[DFT-r2SCAN] tetragonal LuIn2Ga (space group No. 123), uniaxial strain ε = -0.8% along [100]: mean density of states in a window of roughly ±0.2 eV centred on EF = 0.382 states/eV per atom, average band velocity magnitude at EF = 7.612 10⁵ m/s
[optB88-vdW] rhombohedral TaSSe (space group No. 160): mean density of states in a window of roughly ±0.2 eV centred on EF = 0.825 states/eV per atom, average band velocity magnitude at EF = 2.439 10⁵ m/s
[rev-vdW-DF2] trigonal PdMoTe4 (space group No. 164), at 0.5 GPa: mean density of states in a window of roughly ±0.2 eV centred on EF = 0.645 states/eV per atom
[DFT-PBEsol] orthorhombic ordered Ta0.4Nb0.6C (space group No. 71), lattice parameters set to Ta2Nb3N5 values (remark: doubtful): mean density of states in a window of roughly ±0.2 eV centred on EF = 0.315 states/eV per atom
[rev-vdW-DF2] trigonal ordered Hf0.5Ti0.5Se2 (space group No. 164), uniaxial strain ε = +3% along [11-20]: mean density of states in a window of roughly ±0.2 eV centred on EF = 0.217 states/eV per atom, E_strain = 6.240 meV/atom, uniaxial normal stress (compression negative) = 2.909 GPa
[WC] GdN (space group Fm-3m), at 8 GPa: mean density of states in a window of roughly ±0.2 eV centred on EF = 0.077 states/eV per atom, spin polarisation near the Fermi level = 54.17 %, highest spin magnetic moment among all atomic sites = 6.947 Bohr magnetons; vs expt.: GdN (Fm-3m): ordered moment = 7 μB (film, 79.4 nm, for Gd, SQUID saturation magnetisation)
[optB88-vdW] trigonal Nb3W2Mo (space group No. 156), uniaxial strain ε = -1.6% along [11-20]: mean density of states in a window of roughly ±0.2 eV centred on EF = 0.606 states/eV per atom, E_strain = 2.679 meV/atom, uniaxial normal stress (compression negative) = -3.181 GPa
[DFT-r2SCAN] trigonal ordered TiS1.5Se0.5 (space group No. 156) (remark: doubtful): mean density of states in a window of roughly ±0.2 eV centred on EF = 0.191 states/eV per atom